Calculated properties

Formula & Symmetry & System & Method & Remark & Result & observed \\
\hline
PdP$_{2}$S$_{6}$ & No. 53 & - & WC & doubtful: it includes the strain energy of another functional's geometry & formation energy -0.19 eV/atom & - \\
K2Na2SeTe & P4mm & - & r²SCAN & - & theoretical band gap 2.50 eV & - \\
CsPbBr$_{3}$ & No. 63 & - & r²SCAN & - & volume 38.9 Å³/atom & CsPbBr3 (Pnma): volume = 39.83 Å³/atom (diffraction) \\
AuCoS$_{2}$ & No. 166 & - & r²SCAN & - & formation energy -0.47 eV/atom & - \\
hcp Fe & - & +2.25% shear, axes [0001] and [1$\bar{1}$00] & MEAM (force field) & - & energy relative to the unstrained cell 0.820 meV/atom; shear stress 0.991 GPa & - \\
TaNb$_{3}$C$_{2}$Se$_{4}$ & No. 8 & - & r²SCAN+D3(BJ)+SOC & - & density of states within about 0.4 eV of the Fermi level 0.224 states/eV per atom & - \\
YPt$_{4}$In & No. 216 & - & PET-OMat-S (machine-learned potential) & - & lowest optical phonon at the zone centre (negative if imaginary) -29.21 cm⁻¹ & - \\
CsGaSbH & No. 156 & - & LDA & - & hole mass (harmonic mean over directions) 0.104 m_e; shear modulus (Hill average) 18.56 GPa; Young's modulus (Hill average) 46.41 GPa; elastic constant C11 73.57 GPa; elastic constant C12 21.57 GPa & - \\
Li2ZnSnSTe3 & Cm, #8 & - & PET-OMat-S (machine-learned potential) & without LO-TO splitting & highest zone-center phonon frequency 369 cm-1 & - \\
Ta6AgSn & Pm-3 & - & TPSS & - & formation energy 0.13 eV/atom & - \\
YCuOSe & P4/nmm & - & r²SCAN & - & formation energy -2.22 eV/atom & - \\
Li$_{4}$RaSb$_{2}$ & No. 166 & - & HSEsol & - & lowest optical phonon at the zone centre (negative if imaginary) 61.32 cm⁻¹ & - \\
In2SbTe & P4/mmm & - & HISS & - & lowest optical phonon at the zone centre (negative if imaginary) 30.99 cm⁻¹ & - \\
Mg$_{6}$TiNb$_{2}$Pb$_{3}$ & No. 12 & - & SevenNet-0 (machine-learned potential) & - & volume 21.3 Å³/atom & - \\
NaDyS$_{2}$ & No. 166 & - & TM & - & volume 21.9 Å³/atom & - \\
Al$_{2}$C$_{3}$N$_{6}$ & No. 167 & - & SevenNet-l3i5 (machine-learned potential) & - & elastic constant C44 35.76 GPa; Poisson's ratio (Hill average) 0.299; longitudinal speed of sound in a polycrystal 8.531 km/s; transverse speed of sound in a polycrystal 4.567 km/s; elastic Debye temperature 683.2 K & - \\
YCu$_{2}$In & No. 225 & lattice parameters set to HfCu$_{2}$In values & WC & - & density of states within about 0.2 eV of the Fermi level 0.309 states/eV per atom; mean Fermi velocity 6.923 10⁵ m/s & - \\
Hf$_{2}$PdPt$_{3}$ & No. 99 & - & GGA-PBEsol & - & bulk modulus 205 GPa & - \\
Cs$_{2}$AgBr & No. 123 & - & SevenNet-l3i5 (machine-learned potential) & - & shear modulus (Hill average) 6.21 GPa; Young's modulus (Hill average) 16.01 GPa; elastic constant C11 24.12 GPa; elastic constant C12 5.26 GPa; elastic constant C13 5.76 GPa; elastic constant C33 33.87 GPa & - \\
Ba$_{2}$Ag$_{2}$SeTeF$_{2}$ & No. 99 & - & TASK & - & theoretical band gap 2.53 eV & - \\
AuInTe$_{4}$ & No. 12 & +3% (001) biaxial strain & GGA-PBEsol & without LO-TO splitting & highest zone-center phonon frequency 148 cm-1 & - \\
double perovskite Cs$_{2}$NaInF$_{6}$ & - & - & revPBE0 & - & theoretical smallest direct gap 8.509 eV & - \\
LiKSO$_{4}$ & No. 82 & - & r²SCAN+D3(BJ) & - & mean electron effective mass 0.62 m_e & - \\
TaVWSi$_{6}$ & No. 42 & - & PET-MAD-S 1.6 (machine-learned potential) & without LO-TO splitting & highest zone-center phonon frequency 423 cm-1 & - \\